ScBrI₂ (space group #12), at 1.5 GPa by HSE06+D3 -> computed direct gap Eg,dir 2.167 eV
c-BN, +2.4% uniaxial strain along [001] by DFT (r2SCAN) -> computed direct gap Eg,dir 9.293 eV; vs measured: BN (hexagonal (layered), P63/mmc): smallest direct gap = 6.42 eV (film, 300 K, photocurrent excitation spectroscopy)